Computed values

At the PBE+U level, Ag₂Mn₃O₈Ti (Cmc2₁) shows a net spin moment of 0.8 μB/atom.
At the PBE level, a two-dimensional (2D) nanosheet of ordered In₀.₅Ga₀.₅O shows a ⟨d_NN⟩ of 2.051 angstrom, a thickness t measured between outermost atomic centres of 4.242 angstrom, a lattice parameter along the a axis of 3.280 angstrom and a ⟨d⟩ from the O site to its 3 NNs of 2.051 angstrom.
At the PBE level, CuNi₂Sn (P3m1) (biaxially strained by -4.5% in the (0001) plane) shows an ε_zz (z normal to the (0001) plane) of 4.793 %.
According to LDA, wurtzite Si₀.₅Ge₀.₅ (P6₃mc) has a volume per atom of 21 Å3/atom.
At the PBE level, BrCl₂Tl₃ (P6̄m2) shows an orientationally averaged effective hole mass (harmonic average) of 0.464 m0, a Hill-averaged shear modulus G_H of 5.42 GPa, an E_Hill of 14.73 GPa, an elastic stiffness c11 of 20.78 GPa and an elastic stiffness c12 of 14.01 GPa.
According to PBE, NW (P6₃mc) has a density of states within about 0.4 eV of the Fermi energy of 0.394 states/eV per atom.
At the HSE06@PBE level, In2Al2P3As (Pm) shows a calculated lowest direct bandgap of 1.769 eV.
According to PBEsol, LiTl3Ga3Bi (P4mm) (+1.2% shear strain between [110] and [001]) (remark: doubtful) has a density of states within about 0.2 eV of the Fermi energy of 0.264 states/eV per atom.
According to PBEsol, TiTaW6 (Pmmm) (+1.6% biaxial strain in the (001) plane) has a density of states within about 0.2 eV of the Fermi energy of 0.511 states/eV per atom, an energy difference ΔE with respect to the unstrained lattice of 11.77 meV per atom and an average in-plane normal stress (+ tensile, − compressive) of 7.572 GPa.
According to SCAN, WCrO6 (P4/mmm) (on the lattice of WMoO6) (remark: doubtful) has a density of states within about 0.2 eV of the Fermi energy of 0.460 states/eV per atom.
According to PBE, Cu2In5 (I4/mmm) has a volume per atom of 22 Å3/atom.
At the PBE level, ordered Cd₀.₂₅Hg₀.₂₅Mg₀.₅Se (Pmm2) shows a Hill-averaged shear modulus G_H of 15.14 GPa and an E_Hill of 40.76 GPa.
According to PBEsol, Al₂GaIn₃N₆ (P3m1) has a volume per atom of 13 Å3/atom.
At the PBEsol level, rutile NiF2 (P42/mnm) (-0.8% biaxial strain in the (001) plane) shows a largest on-site spin moment of 1.613 μ_B, an energy difference ΔE with respect to the unstrained lattice of 0.953 meV per atom and an average in-plane normal stress (+ tensile, − compressive) of -1.417 GPa. As measured, unstrained NiF2 (rutile with small orthorhombic distortion below TN, P42/mnm) has an ordered moment of 1.96 μB (single crystal, for Ni, 10 K, high-energy nonresonant magnetic x-ray diffraction).
According to optB88-vdW, Cu2CoSiS4 (I-42m) (-0.8% biaxial strain in the (001) plane) has a net spin moment of 0.0 μB/atom.
According to r2SCAN, In2Ga3As5 (C2) (remark: doubtful: it includes the strain energy of another functional's geometry) has an E_f of -0.4 eV atom⁻¹.
According to SevenNet-0 (machine-learned potential), Co₃Fe₂Ni₃ (P4mm) has a Hill-averaged shear modulus G_H of 44.10 GPa, an E_Hill of 120.7 GPa, an elastic stiffness c11 of 185.3 GPa, an elastic stiffness c12 of 142.3 GPa, an elastic stiffness c13 of 137.4 GPa and an elastic stiffness c33 of 174.9 GPa.
At the SevenNet-0 (machine-learned potential) level, ZnSiO3 (Ibam) (-0.5% uniaxial strain along [010]) shows a volume per atom of 14 Å3/atom. Measurements on unstrained ZnSiO3 (C2/c) find a volume of 11.05 Å³/atom (diffraction).
According to PBEsol, Ba₂F₂Fe₂OS₂ (I4/mmm) (-3.6% [001] uniaxial strain, lateral dimensions fixed) (remark: doubtful: the average over energy may be far from the value at the Fermi level itself, and can even change the other way) has a density of states within about 0.2 eV of the Fermi energy of 0.495 states/eV per atom and a spin polarisation of the electronic states near the Fermi level of -26.39 %.
According to GFN1-xTB (tight binding), C₆Si₅Sn (P3m1) (-3% [11̄00] uniaxial strain, lateral dimensions fixed) has an electron band mass of 0.71 m0.
According to rSCAN, SnTe2 (Pa-3) has a calculated energy band gap of 0.0 eV.
At the revPBE level, HfZr3S8 (P-4m2) (remark: without LO-TO splitting) shows a top zone-centre optical mode of 360 cm-1.
According to optB88-vdW, InGaSe2 (R3m) (remark: doubtful: the gap is so narrow that the bands may be crossed or inverted) has a calculated energy band gap of 0.1 eV.
According to MACE-MPA-0 (machine-learned potential), Co₄MoTi (F4̄3m) has a volume per atom of 12 Å3/atom.
At the TPSS level, Sn (P6₃/mmc) shows a volume per atom of 36 Å3/atom. Experimentally, Sn (I41/amd) has a volume of 27.06 Å³/atom (298 K, diffraction).
At the HSEsol level, wurtzite BN shows a calculated lowest direct bandgap of 9.820 eV. In the lab, BN (hexagonal (layered), P63/mmc) shows a smallest direct gap of 6.42 eV (film, 300 K, photocurrent excitation spectroscopy).
According to PBEsol, hexagonal CW (biaxially strained by -0.5% in the (0001) plane) has a volume per atom of 10 Å3/atom. As measured, unstrained CW (P-6m2) has a volume of 10.38 Å³/atom (diffraction).
According to optB86b-vdW, PRu₂ (Fm3̄m) has a min. optical phonon freq. at Γ (imag. as negative) of 200.9 cm-1.
According to LDA, FeSiZn₂ (Fm3̄m) (pressure: 12 GPa) has a density of states within about 0.2 eV of the Fermi energy of 0.798 states/eV per atom, a spin polarisation of the electronic states near the Fermi level of -11.81 % and a largest on-site spin moment of 0.334 μ_B.
At the PBEsol level, Mg₃SeTe₂ (C2/m) shows a volume per atom of 24 Å3/atom.
At the LDA level, spinel MgGa2O4 (Fd-3m) (+4.5% biaxial strain in the (001) plane, other dimensions held) shows a ⟨d_NN⟩ of 2.001 angstrom, a minimum first-shell distance around Mg of 2.031 angstrom and a first-shell Mg bond distance (max.) of 2.031 angstrom.
According to PBE, Ti3HfCN3 (R3m) (-1% biaxial strain in the (0001) plane) has a volume per atom of 10 Å3/atom.